Crystal, Symmetry, System, Method, Remark, Mean atomic volume [Å3/atom], expt.
Cd8S7O, "P3m1, No. 156", -, WC, -, 24, -
BaCuSi, "P63/mmc, No. 194", -, DFT (r2SCAN), -, 25, -
Pt3Au, "P-6m2, No. 187", -, DFT-LDA, -, 15, -
TaReS3Te, P3m1, -, DFT-LDA, -, 18, -
Co2NiGe2, "R3m, No. 160", -, r²SCAN-L, -, 12, -
Na2MgSiS4, I-42m, -, DFT (PBEsol), -, 20, -
HfNbTa2Ge2, "Cmcm, No. 63", at 5 gigapascals, DFT (PBEsol), -, 17, -
ordered Mg0.375Hg0.375Zn0.25O, "P4mm, No. 99", -, DFT (r2SCAN), -, 12, -
ordered Cd0.25Mg0.75S0.5Te0.5, "Pm, No. 6", (001) in-plane biaxial strain of +0.75%, DFT (r2SCAN), -, 29, -
full-Heusler MnFe2Si, -, (110) in-plane biaxial strain of -1.6%, hybrid DFT (HSE06), doubtful, 13, unstrained MnFe2Si (Fm-3m): volume 10.92 Å³/atom (diffraction)
NaSe, P63/mmc, -, hybrid DFT (HSE06), -, 26, -
HfAuIn, "F-43m, No. 216", -, PET-OMAD-S (machine-learned potential), -, 22, -
LiAgAl2, "P4/mmm, No. 123", -, DFT (r2SCAN), -, 16, -
InP, -, uniaxial [110] strain of +1.6%, PET-MAD-S 1.6 (machine-learned potential), -, 26, unstrained InP (F-43m): volume 25.27 Å³/atom (diffraction)
PNSe, I212121, -, DFT (r2SCAN), -, 20, -
K2BaS2, "I4/mmm, No. 139", -, PET-OMat-S (machine-learned potential), -, 31, -